Q: What does r2SCAN give for CuAgRb₂Te₂ in P6̄m2, hexagonal?
A: The volume is 33.0 A^3/atom.

Q: What does PBEsol give for InAuNi₄ in C2/m, monoclinic?
A: The volume is 12.9 A^3/atom.

Task: estimate the r2SCAN+rVV10 result for FeLa₂LiO₆ in R3̄, rhombohedral (remark: not the ground state).
Answer: volume 11.1 A^3/atom

Q: What does SevenNet-0 (machine-learned potential) give for ordered Hf₀.₇₅Ti₀.₂₅O₂ in P4̄m2, tetragonal?
A: The volume is 11.0 A^3/atom.

Task: estimate the r2SCAN+D3(BJ) result for BiSe2 in C2/m.
Answer: volume 27.8 A^3/atom

Q: What does HSE06 give for LaNi12B6 in R-3m?
A: The volume is 10.1 A^3/atom.
In the lab, LaNi12B6 (Cmc21) shows a volume of 10.37 Å³/atom (diffraction).

Q: What does PBEsol give for zinc telluride (ZnTe) in P6₄22, hexagonal?
A: The volume is 25.1 A^3/atom.
When ZnTe (F-43m) is measured, the volume is 28.22 Å³/atom (diffraction).

Task: estimate the PET-MAD-S 1.6 (machine-learned potential) result for Y2TeS in P63/mmc.
Answer: volume 25.0 A^3/atom

Task: estimate the PBEsol result for CrNi5 in Cmmm.
Answer: volume 10.5 A^3/atom

Q: What does GFN1-xTB (tight binding) give for ordered Ga₀.₈₇₅Al₀.₁₂₅N in Cm, monoclinic (at 4 GPa)?
A: The volume is 12.4 A^3/atom.

Task: estimate the MACE-MPA-0 (machine-learned potential) result for MoTiZr₂Si₄ in Pm, monoclinic.
Answer: volume 16.1 A^3/atom

Q: What does r2SCAN+D3(BJ)-ATM+SOC give for AlZnHf₂ in Pmmm, orthorhombic?
A: The volume is 17.9 A^3/atom.

Task: estimate the PBEsol result for FePdNi in Imm2.
Answer: volume 12.2 A^3/atom

Q: What does SevenNet-l3i5 (machine-learned potential) give for tantalum diselenide (TaSe₂) in P4₂/mnm, tetragonal?
A: The volume is 23.6 A^3/atom.
As measured, TaSe2 (P63/mmc) has a volume of 21.67 Å³/atom (diffraction).

Task: estimate the PBEsol result for GaCo₆Fe₅ in Cmmm, orthorhombic.
Answer: volume 11.1 A^3/atom

Q: What does PET-OMat-S (machine-learned potential) give for CoRu₃Sc₂ in R3̄m, rhombohedral?
A: The volume is 15.7 A^3/atom.